Computed values

GeSi2 (Imma, #74) by GGA-PBEsol → atomic volume 21 Å³ per atom
ordered Zr0.5Ti0.5Se2 (P2/m, #10) by DFT-LDA → atomic volume 22 Å³ per atom [expt.: volume 23.13 Å³/atom (diffraction)]
ordered Pd2Ge0.5Si0.5 (C2/m, #12) by PET-OMAD-S (machine-learned potential) (remark: doubtful) → atomic volume 16 Å³ per atom
rock-salt InTe by PET-OMat-S (machine-learned potential) → atomic volume 31 Å³ per atom [expt.: volume 29.22 Å³/atom (diffraction)]
CrCo (P4/mmm) by GGA-PBEsol → atomic volume 10 Å³ per atom
PdSn4 (Ccce, #68) by r2SCAN meta-GGA → atomic volume 24 Å³ per atom [expt.: volume 23.55 Å³/atom (diffraction)]
Ti3Nb (I4/mmm, #139) by GGA-PBE → atomic volume 18 Å³ per atom
MnFeSb (P-62m) by GGA-PBEsol → atomic volume 15 Å³ per atom
Ta2GeSe (Imm2, #44) by PET-MAD-S 1.6 (machine-learned potential) → atomic volume 17 Å³ per atom
Pb3Hf2TiO9 (P3m1) by GGA-PBEsol → atomic volume 13 Å³ per atom
Co2CuAl (C2/c, #15) by GGA-PBEsol → atomic volume 11 Å³ per atom
Mg3FeSi2O8 (Pmc21, #26) by GGA-PBEsol → atomic volume 10 Å³ per atom
beta-quartz GeO2 by GGA-PBEsol → atomic volume 16 Å³ per atom [expt.: GeO2 (P42/mnm): volume 9.20 Å³/atom (diffraction)]
ordered Hf0.5Ti0.5Si (Pmn21, #31) by MACE-MPA-0 (machine-learned potential) → atomic volume 16 Å³ per atom
NaLiNb2O6 (R3) by MACE-MPA-0 (machine-learned potential) → atomic volume 12 Å³ per atom
L12 PdPt3 by GGA-PBE → atomic volume 15 Å³ per atom
CsCl-type HfRu by PET-MAD-S 1.6 (machine-learned potential) → atomic volume 17 Å³ per atom [expt.: volume 16.77 Å³/atom (diffraction)]
SnGeSb2Te5 (Cm) by GGA-PBE → atomic volume 33 Å³ per atom
rock-salt AgBr (Fm-3m, #225) by vdW-DF-cx → atomic volume 24 Å³ per atom [expt.: volume 24.04 Å³/atom (diffraction)]
Sb3In2 (P-3m1, #164) by GGA-PBE → atomic volume 31 Å³ per atom
ordered Al0.25Ga0.75P (P-43m, #215) by PET-MAD-S 1.6 (machine-learned potential) → atomic volume 20 Å³ per atom
hcp Re (P63/mmc, #194) by MACE-MPA-0 (machine-learned potential) → atomic volume 15 Å³ per atom [expt.: volume 14.71 Å³/atom (diffraction)]
Li2AgSn2 (I41/amd, #141) by PET-OMat-S (machine-learned potential) → atomic volume 22 Å³ per atom
CuAu-type NaBi by GGA-PBE → atomic volume 29 Å³ per atom